First-principles data

Cd$_{4}$TeSe$_{3}$ (space group P$\bar{4}$3m) by PET-OMAD-S (machine-learned potential) → G$_{VRH}$ 14.20 GPa, VRH Young's modulus 38.74 GPa, mixing enthalpy with respect to F$\bar{4}$3m CdTe and F$\bar{4}$3m CdSe 10.82 meV/atom, Poisson's ratio (Voigt–Reuss–Hill average) 0.364, polycrystalline longitudinal sound velocity 3.412 km/s, polycrystalline transverse sound velocity 1.577 km/s
Co$_{8}$GeSi$_{7}$ (space group R3) by PBEsol (remark: doubtful: it includes the strain energy of another functional's geometry) → ΔE$_{f}$ -0.65 eV/atom
monoclinic cobalt monogermanide (space group C2/m), (100) surface plane, 17.1-Å-thick slab by PBEsol → workfunction 4.57 eV
GeSi$_{3}$C$_{3}$Sn (space group R3m), (11$\bar{2}$0) surface plane, 5.0-Å-thick slab by PBEsol → near-Fermi-level density of states (DOS, window half-width ≈ 0.2 eV) 0.283 states/eV per atom
HgTe (space group F-43m) by PET-OMat-S+D3(BJ) (machine-learned potential) → mean atomic volume 35.2 Å³ per atom [measured: volume 33.50 Å³/atom (diffraction)]
RuCoAl (space group I4mm) by PBEsol → mean atomic volume 12.4 Å³ per atom
KRbPd3Te4 (space group Fdd2) by WC → electron effective mass m* 0.51 mₑ
B2 HfCo (space group Pm-3m), (110) surface, 11.2 Å film by PET-OMat-S (machine-learned potential) → E$_{surf}$ 1.52 J/m²